Computed values

r2SCAN run on 3C-Ag finished: cell volume per atom = 17 Å3/atom; vs expt.: volume = 17.06 Å³/atom (diffraction)